r2SCAN50 predicts that Cd8S6SeTe [R3m] has a volume of 26.4 Å³/atom.
PBEsol+DMFT gives V2ZrN (vanadium zirconium nitride) [Cmmm] a largest lasting moment of a d shell in the paramagnet of 0.288 μB, a largest instantaneous moment of a d shell of 1.851 μB and a mass enhancement of the quasiparticles of 1.290.
HSE06 predicts that RbCaSb (rubidium calcium antimonide) [P4/nmm] has a calculated band gap of 2.11 eV.
vdW-DF-cx predicts that the Mo-Fe compound MoFe5 [C2/m] (lattice parameters set to MoCr5 values) has a net magnetic moment of 1.72 μB/atom.
r2SCAN+D3(BJ)-ATM gives NaLa2TaS3O3 [Pc] (remark: doubtful) a mean electron effective mass of 2.44 m_e.
rVV10 gives VSe2 (vanadium selenide) [R3m] a net magnetic moment of 0.31 μB/atom.
PBEsol predicts that Sc3TiBi2P2 (scandium titanium bismuth phosphide) [P3m1] has an elastic constant C33 of 137.0 GPa, an elastic constant C44 of 66.39 GPa, a Poisson's ratio (Hill average) of 0.342, a longitudinal speed of sound in a polycrystal of 4.413 km/s, a transverse speed of sound in a polycrystal of 2.163 km/s and an elastic Debye temperature of 263.2 K.
PBEsol gives Mg2NBr [R3m] a lowest optical phonon at the zone centre (negative if imaginary) of 60.85 cm⁻¹, a mean electronic relative permittivity of 5.331 and a long-wavelength refractive index (mean over directions) of 2.309.
WC predicts that Cu2Al2Se3Te [C2] has a calculated band gap of 0.79 eV.
optB88-vdW gives the Hf-Ti-Sn compound HfTiSn2 [P4/mmm] (lattice parameters set to HfTiAl2 values) a density of states within about 0.2 eV of the Fermi level of 0.478 states/eV per atom and a mean Fermi velocity of 5.222 10⁵ m/s.
r2SCAN gives RbBaP (rubidium barium phosphide) [P6_3/mmc] a formation energy of -0.85 eV/atom.
SevenNet-l3i5 (machine-learned potential) predicts that Ta6C5 (tantalum carbide) [C2/m] (biaxially strained by +1% in the (001) plane) has an energy relative to the unstrained cell of 2.508 meV/atom and a mean in-plane stress, positive in tension of 3.268 GPa.
rVV10 gives As2OS2 [P4/nmm] a lowest optical phonon at the zone centre (negative if imaginary) of -237.7 cm⁻¹.
PET-OMat-S (machine-learned potential) predicts that ScInAl2N4 (scandium indium aluminum nitride) [C2/m] (under 6 GPa) has a volume of 10.0 Å³/atom.
LDA gives Sn3S2Se4 [P-3m1] (biaxially strained by +3% in the (0001) plane) (remark: doubtful: it relaxed to a cell whose proportions differ from the given one's by over 8%) an energy relative to the unstrained cell of 14.70 meV/atom and a mean in-plane stress, positive in tension of 3.087 GPa.
HSE06 gives SbNbO4 [Cmc2_1] (biaxially strained by +1.6% in the (001) plane) a calculated smallest direct gap of 3.610 eV, an energy relative to the unstrained cell of 4.928 meV/atom and a mean in-plane stress, positive in tension of 3.457 GPa. As measured, unstrained SbNbO4 (Pna21) has a band gap of 3.1 eV (powder).
HSE06 gives KZn2BO3Br2 [R32] a calculated band gap of 5.35 eV. As measured, it has an optical gap of 6.01 eV (UV absorption edge).
PBEsol predicts that AgBSe2 [C2/m] has a transverse speed of sound in a polycrystal of 1.835 km/s and an elastic Debye temperature of 226.8 K.
r2SCAN gives MgAgCu2 [I-4m2] a resistivity times mean free path, ρλ (in the basal plane) of 8.191 10⁻¹⁶ Ω m² and a resistivity times mean free path, ρλ (along c) of 7.503 10⁻¹⁶ Ω m².
r2SCAN+D3(BJ) gives VWSe3Te [P3m1] (lattice parameters set to NbWSe3Te values) a mean distance to the nearest neighbour of 2.555 Å and a mean distance from the V site to its 6 nearest neighbours of 2.588 Å.
r2SCAN predicts that NaCaP (sodium calcium phosphide) [F-43m] has a lattice constant a of 6.762 Å, a density of 2.020 g/cm³ and a mean distance to the nearest neighbour of 2.928 Å.
r2SCAN gives GaAl2BSb4 [R3m] a lowest optical phonon at the zone centre (negative if imaginary) of 42.96 cm⁻¹.
r2SCAN predicts that the Ni-Sn compound Ni8Sn [I4/mmm] ((001)-plane biaxial strain: +3%, cell clamped out of plane) has a mean distance to the nearest neighbour of 2.482 Å, a shortest distance from Ni to its first shell of neighbours of 2.454 Å and a longest distance from Ni to its first shell of neighbours of 2.717 Å.
PBEsol+SOC gives HfTi3Zn2 [P-3m1] (on the lattice of HfTi3Al2) a density of states within about 0.2 eV of the Fermi level of 1.483 states/eV per atom, a largest spin moment on one atom of 0.419 μB and a largest orbital moment on one atom, in size of 0.008 μB.
r2SCAN+rVV10 predicts that Ag2La3In [P4/mmm] (on the lattice of Mg2La3In) has a calculated band gap of 0.00 eV.
r2SCAN+rVV10 gives PbSi3C3Sn [Pm] a volume of 15.8 Å³/atom.
LAK predicts that BaY3Pd [Pm-3m] (remark: doubtful: it includes the strain energy of another functional's geometry) has a formation energy of -0.17 eV/atom.
r2SCAN gives In5As2Sb3 [Imm2] (biaxially strained by -1.5% in the (001) plane) a lowest optical phonon at the zone centre (negative if imaginary) of 36.17 cm⁻¹.
r2SCAN predicts that La2Ag4ZnIn3 [Amm2] (+6.75% shear strain between [100] and [010]) (remark: without LO-TO splitting) has a highest zone-center phonon frequency of 219 cm-1.
SevenNet-l3i5 (machine-learned potential) predicts that the Pt-Co-Al-Ga compound Pt2Co4AlGa5 [I4/mmm] has a volume of 12.9 Å³/atom.
rVV10 gives Ti2Sn3S7Se3 [P3m1] (+1.5% uniaxial strain along [11-20], other dimensions held) (remark: without LO-TO splitting) a highest zone-center phonon frequency of 336 cm-1.
HSE12 predicts that Ti4GaSiN2 [P-6m2] has a calculated band gap of 0.00 eV.